First-principles data

When Cu substituting for Zn (site 2 of 2) in Zn3Ta2O8 [C2/c] (1 in 6) is calculated with PBEsol, the theoretical widest gap near the Fermi level is 2.493 eV and the theoretical gap between filled and empty levels is 0.292 eV. Experimentally, undoped Zn3Ta2O8 (C2/c) has a band gap of 4.5 eV (powder, UV-Vis diffuse reflectance).
We ran HSE06@PBE on a sheet of Bi2Sb2STe5 and found that its theoretical widest gap near the Fermi level is 1.021 eV and its theoretical gap between filled and empty levels is 1.021 eV.
We ran r²SCAN on the (100) surface of CrIr [Pmma] (12.5 Å film) and found that its density of states within about 0.2 eV of the Fermi level is 0.827 states/eV per atom.
When Y2CoIr2Rh intermetallic [C2/m] is calculated with SOGGA11, the density of states within about 0.4 eV of the Fermi level is 1.004 states/eV per atom and the energy of mixing from Y2Ir3Rh and Y2Co3Rh in the R-3m structure is -39.98 meV/atom.
We ran HSE06 on Zn substituting for V in zircon-type ScVO4 [I41/amd] (1 in 6) (remark: doubtful: it includes the strain energy of another functional's geometry) and found that its substitution energy is 11.38 eV.
We ran PBEsol on W3S7O2 [Cmmm] and found that its density of states within about 0.4 eV of the Fermi level is 0.552 states/eV per atom.
We ran r²SCAN+D3(BJ)-ATM on molybdenum replacing tantalum (Mo_Ta) in calcium tantalum oxide Ca2Ta2O7 [C2/m] (1 in every 6 substituted) (remark: doubtful: differences from other cells or methods may come from unequal k-meshes, smearings or other settings) and found that its largest spin moment on one atom is 0.510 μB.
We ran r²SCAN on a two-dimensional crystal of GeP [R-3m] (number of layers: 3) and found that its theoretical smallest direct gap is 1.633 eV. Experimentally, bulk GeP (C2/m) has a band gap of 0.9 eV.
When the (100) surface of calcium ruthenium rhodium carbide CaRuRhC2 [I-4m2] (11.1 Å thick film) is calculated with r²SCAN, the work function is 4.70 eV.
We ran PBEsol on the (100) surface of calcium aluminum silicide Ca3Al2Si2 [Immm] (10.2 Å thick film) and found that its work function is 3.88 eV.
When a neutral scandium antisite on the zirconium site (Sc_Zr) in scandium zirconium indium nitride ScZr2InN [P4/mmm] (30-atom host supercell, chemical potentials taken from the elemental phases) is calculated with PBEsol, the formation energy is -0.50 eV.
We ran r²SCAN+rVV10 on Ge5Si [P21] and found that its theoretical smallest direct gap is 0.900 eV.
When the (100) surface of La2Rh2Bi intermetallic [P4/mbm] (3.8 Å thick film) is calculated with PBEsol, the mean distance to the nearest neighbour is 2.651 Å, the distance between the film's outermost nuclei is 2.583 Å and the shortest distance between two atoms is 2.633 Å.
When sulfur replacing selenium (S_Se) in ordered CaSe0.25Te0.75 [Cmmm] (1 in every 4 substituted) is calculated with vdW-DF-cx (remark: doubtful: it includes the strain energy of another functional's geometry), the substitution energy is -0.36 eV.
We ran HSE06 on a slab model of the (100) surface of Sc2Co2Zn intermetallic (~10 Å thick, indexed on the ordered crystal's axes) and found that its work function is 3.85 eV.
We ran PBEsol on mercury replacing zinc (Hg_Zn) in RbZn2BO3Br2 [R32] (1 in every 8 substituted) and found that its substitution energy is 2.43 eV.
When germanium replacing arsenic (Ge_As) in Sr2Ni2As2N [C2/m] (1 in every 8 substituted) is calculated with mBEEF, the density of states within about 0.4 eV of the Fermi level is 0.551 states/eV per atom.
When the strontium magnesium oxide SrMgO2 [P3121] is calculated with rigid-ion Morse (force field), the bulk modulus is 78 GPa.
When a neutral osmium antisite on the chlorine site (Os_Cl) in a sheet of OsO2Cl2 (periodic cell with 20 atoms) is calculated with HSE12s+SOC, the density of states within about 0.4 eV of the Fermi level is 0.285 states/eV per atom.
When the cobalt nickel zinc carbide CoNi11Zn4C2 [Fmmm] is calculated with optPBE-vdW (remark: doubtful: it includes the strain energy of another functional's geometry), the formation energy is -0.08 eV/atom.
We ran r²SCAN+rVV10 on Ca2Zn2S3O [Pmm2] (remark: doubtful: it includes the strain energy of another functional's geometry) and found that its formation energy is -1.66 eV/atom.
We ran r²SCAN on nitrogen replacing oxygen (N_O) in Ni2SiO4 [Fd-3m] (1 in every 16 substituted) and found that its lattice constant a is 8.036 Å, its mean distance from the doped site to its nearest neighbour is 1.758 Å and its change in volume per atom is -0.205 %.
We ran r²SCAN on SrCaMgPBi [Cmc21] and found that its hole mass (harmonic mean over directions) is 0.353 m_e.
We ran PBEsol on a (010)-oriented ordered CdS0.25Se0.75 surface [C2/m] (3.9 Å thick film) and found that its surface energy is 0.42 J/m2.
We ran SevenNet-0 (machine-learned potential) on the (100) surface of HfNbSn [I4/mmm] (8.0 Å film) and found that its surface energy is 1.69 J/m2.
We ran r²SCAN on Ru4Ir intermetallic [R-3m] and found that its lattice constant a is 2.683 Å and its lattice constant c is 32.90 Å.
When a neutral Sr interstitial in SrLa4Te5 [I4/mmm] (30-atom cell) is calculated with PBEsol, the density of states within about 0.4 eV of the Fermi level is 0.642 states/eV per atom.
We ran optB88-vdW on the (110) surface of Ba3LaAg4 intermetallic [P4/mmm] (8.3 Å thick film) and found that its density of states within about 0.2 eV of the Fermi level is 0.974 states/eV per atom.
We ran PBEsol on Ni6Zn2C [P4/mmm] and found that its volume is 10.5 Å³/atom.
When the manganese cobalt germanide MnCoGe [P31m] is calculated with PBEsol, the lattice constant a is 6.089 Å and the lattice constant c is 3.494 Å.
We ran PBEsol on the (10-10) surface of Mg3ZnAl3Ge2 [P-62m] (11.7 Å film) and found that its work function is 3.79 eV.
When In2Ga6P3As5 [P1] is calculated with r²SCAN, the lattice constant a is 4.023 Å, the lattice constant b is 9.017 Å and the lattice constant c is 10.66 Å.